Calculated properties

Q: What does GGA-PBE give for Mg2GeSiO6 in R3 (+0.5% biaxial strain in the (0001) plane)?
A: The hole eff. mass (directional harmonic avg.) is 2.416 m_e.

Task: estimate the rev-vdW-DF2 result for CdP2SnS6 in R-3, #148 (R-3 order with 0% unlike pairs).
Answer: crystallographic density Dx 3.504 g cm⁻³, mean nearest-neighbour distance 2.212 Å, cell parameter a 6.417 Å and lattice parameter c 38.71 Å

Task: estimate the revTPSS result for Sn3C2Ge in P63mc, #186 (-2.25% biaxial strain in the (0001) plane).
Answer: DOS within ~0.4 eV of EF 0.331 states/eV per atom, energy difference ΔE with respect to the unstrained lattice 5.978 meV/atom and direction-averaged in-plane stress σip (positive for tension) -0.777 GPa

Q: What does GGA-PBEsol give for ceria (CeO2) in Fm-3m (+1% biaxial strain in the (001) plane)?
A: The energy difference ΔE with respect to the unstrained lattice is 2.866 meV/atom and the direction-averaged in-plane stress σip (positive for tension) is 3.889 GPa.

Q: What does HSE06@PBE give for SnGeSiN4 in Pm, #6?
A: The calculated bandgap energy is 3.01 eV.

Q: What does r2SCAN+SOC give for AuAgPb3 in C2?
A: The calculated bandgap energy is 0.00 eV.

Q: What does GGA-PBE give for TiBiFe2O6 in R3, #146?
A: The cell parameter a is 5.333 Å, the lattice parameter c is 14.36 Å, the crystallographic density Dx is 6.541 g cm⁻³, the mean nearest-neighbour distance is 1.995 Å, the shortest bond length from O to its first coordination sphere is 1.935 Å and the maximum distance from O to its first-shell neighbors is 2.290 Å.

Q: What does MACE-MPA-0 (machine-learned potential) give for Au3Cu2Ag3 in P-4m2, #115 (-1.5% biaxial strain in the (001) plane)?
A: The energy difference ΔE with respect to the unstrained lattice is 2.258 meV/atom and the direction-averaged in-plane stress σip (positive for tension) is -1.526 GPa.

Task: estimate the GGA-PBEsol result for cubic perovskite STO (remark: doubtful).
Answer: frequency of the lowest Γ-point optical mode (negative values denote imaginary frequencies) -74.46 cm^-1

Task: estimate the GGA-PBEsol result for KAg3Se2 in C2/m, #12 (+2.4% biaxial strain in the (010) plane).
Answer: calculated bandgap energy 0.00 eV
As measured, unstrained KAg3Se2 (C2/m) has an optical gap of 1.0 eV (roughly, an indirect gap, at an unstated temperature, by UV–vis spectroscopy).

Task: estimate the PBE+D3(BJ) result for MoSTe in R3m, #160 (+3.6% biaxial strain in the (0001) plane, other dimensions held) (remark: without LO-TO splitting).
Answer: highest Γ-point phonon frequency 395 cm^-1

Task: estimate the DFT-LDA result for nitratine (sodium nitrate) (+1.5% biaxial strain in the (11-20) plane, other dimensions held) (remark: doubtful).
Answer: hole eff. mass (directional harmonic avg.) 6.824 m_e

Q: What does GGA-PBE give for PZT 50/50 (Pb2ZrTiO6) in Amm2, #38 (remark: doubtful)?
A: The conduction-band effective mass is 0.34 m_e.

Q: What does GGA-PBE give for Sc6InN7 in R-3m, #166 (+2.25% uniaxial strain along [11-20])?
A: The calculated bandgap energy is 0.27 eV.

Task: estimate the r²SCAN result for BaPbSn2O6 in P4/mmm (remark: doubtful: it includes the strain energy of another functional's geometry).
Answer: formation energy per atom -2.06 eV/atom

Task: estimate the PBE+D3 result for CdSnO2 in P4mm, #99.
Answer: formation energy per atom -1.12 eV/atom

Q: What does GGA-PBE give for BaCaZr2O6 in Imm2, #44 (+3% shear strain between [001] and [010])?
A: The calculated minimum direct band gap is 3.719 eV.

Q: What does GGA-PBEsol give for an ultrathin sheet of molybdenum diselenide (MoSe2) (-2% biaxial strain in its plane)?
A: The electron affinity (EA) is 3.77 eV.

Task: estimate the DFT-LDA result for K2SbNbO6 in Pmm2, #25 (-2% biaxial strain in the (100) plane).
Answer: hole eff. mass (directional harmonic avg.) 1.181 m_e

Q: What does GFN1-xTB (tight binding) give for B2NP in P3m1 (+2% biaxial strain in the (11-20) plane)?
A: The mean atomic volume is 9.3 Å3/atom.

Task: estimate the r²SCAN result for Ag2I3 in R-3c.
Answer: DOS within ~0.2 eV of EF 1.126 states/eV per atom

Task: estimate the GGA-PBEsol result for Hf2ZrTiO8 in P1, #1.
Answer: cell parameter a 5.031 Å, cell length b 5.096 Å, lattice parameter c 5.234 Å, crystallographic density Dx 7.832 g cm⁻³ and mean nearest-neighbour distance 2.006 Å

Task: estimate the PET-OMAD-S (machine-learned potential) result for YLuSi2O7 in C2.
Answer: mean atomic volume 12.8 Å3/atom

Q: What does WC give for hcp nickel?
A: The DOS within ~0.2 eV of EF is 1.968 states/eV per atom, the spin polarization ratio near the Fermi energy is -82.91 % and the highest spin moment of any atom is 0.642 μB.
In the lab, Ni (fcc, Fm-3m) shows an ordered moment of 0.6 μB (for Ni, 0 K, neutron diffraction).

Q: What does MEAM (force field) give for Mn3Ni5 in Im-3m, #229 (remark: without LO-TO splitting)?
A: The highest Γ-point phonon frequency is 316 cm^-1.

Task: estimate the PET-OMAD-S (machine-learned potential) result for Pb3VN3 in Cmcm, #63.
Answer: frequency of the lowest Γ-point optical mode (negative values denote imaginary frequencies) -129.4 cm^-1

Q: What does GGA-PBEsol give for Co2PdPtCu4 in P4mm, #99 (at 15 GPa)?
A: The DOS within ~0.2 eV of EF is 0.697 states/eV per atom, the spin polarization ratio near the Fermi energy is -47.31 % and the highest spin moment of any atom is 1.714 μB.

Q: What does GGA-PBE give for Rb2PdC2 in P-3m1, #164 (-0.75% biaxial strain in the (0001) plane) (remark: without LO-TO splitting)?
A: The highest Γ-point phonon frequency is 1829 cm^-1.
In experiments on unstrained Rb2PdC2 (P-3m1), the highest zone-centre phonon is 1842 cm⁻¹ (powder, Raman).

Task: estimate the r²SCAN result for Hf2V2Si3Ge in Pm (on the lattice of Ti2V2Si3Ge).
Answer: DOS within ~0.2 eV of EF 0.473 states/eV per atom

Q: What does GGA-PBEsol give for InGaO3 in Cm, #8 (-0.8% uniaxial strain along [001])?
A: The cell parameter a is 12.28 Å, the cell length b is 3.180 Å, the lattice parameter c is 6.372 Å, the crystallographic density Dx is 6.458 g cm⁻³, the mean nearest-neighbour distance is 1.952 Å and the shortest bond length from O to its first coordination sphere is 1.875 Å.

Task: estimate the optB88-vdW result for TaSnS4 in P-6m2, #187.
Answer: DOS within ~0.2 eV of EF 0.551 states/eV per atom

Task: estimate the PET-OMAD-S+D3(BJ) (machine-learned potential) result for Cd2ZnTe3 in I-4m2, #119 (-3% uniaxial strain along [001], other dimensions held) (remark: without LO-TO splitting).
Answer: highest Γ-point phonon frequency 197 cm^-1